Computed values

Task: estimate the PET-MAD-S 1.6 (machine-learned potential) result for GaLiS2 in P3m1.
Answer: volume per atom 20.0 Å3/atom
When GaLiS2 (Pna21) is measured, the volume is 19.90 Å³/atom (diffraction).

Task: estimate the optB88-vdW result for InLa2O6Sc in R3.
Answer: volume per atom 14.1 Å3/atom

Task: estimate the PET-OMat-S+D3(BJ) (machine-learned potential) result for ordered Mg0.5Zn0.5Se in Cm.
Answer: volume per atom 24.3 Å3/atom

Task: estimate the SevenNet-0 (machine-learned potential) result for STi in P-6m2.
Answer: volume per atom 14.8 Å3/atom
As measured, STi (R-3m) has a volume of 14.86 Å³/atom (diffraction).

Q: What does PET-MAD-S 1.6 (machine-learned potential) give for orthorhombic Br2Ca?
A: The volume per atom is 33.0 Å3/atom.
In experiments on it, the volume is 32.74 Å³/atom (diffraction).

Task: estimate the LAK result for ordered Mg0.5Cd0.5Cr2Se4 in F-43m.
Answer: volume per atom 23.3 Å3/atom

Q: What does vdW-DF-cx give for Hf2S6Ti in P-1?
A: The volume per atom is 20.4 Å3/atom.

Q: What does SevenNet-l3i5+D3(BJ) (machine-learned potential) give for ordered Hf0.25Zr0.75O2 in C2/m?
A: The volume per atom is 13.0 Å3/atom.

Q: What does DFT-PBE give for GaSb?
A: The volume per atom is 30.0 Å3/atom.

Task: estimate the DFT-PBE result for AgCoGaO3 in Pmn21.
Answer: volume per atom 12.0 Å3/atom

Task: estimate the SevenNet-0 (machine-learned potential) result for HfNbO12Pb4Ti2 in Amm2.
Answer: volume per atom 13.7 Å3/atom

Q: What does DFT-PBEsol give for Ba2BiCaN in P4/mmm?
A: The volume per atom is 30.2 Å3/atom.

Q: What does DFT-r2SCAN give for pyrite-type PtP2 in Pa-3?
A: The volume per atom is 15.7 Å3/atom.
When it is measured, the volume is 15.40 Å³/atom (diffraction).

Q: What does PBE+D3 give for BrClH4Li2O2 in P2_1/m?
A: The volume per atom is 11.7 Å3/atom.

Q: What does DFT-PBEsol give for As3Ga2In4P3 in Cm?
A: The volume per atom is 24.9 Å3/atom.

Q: What does rVV10 give for ScAlInGaO6 in R3?
A: The volume per atom is 11.0 Å3/atom.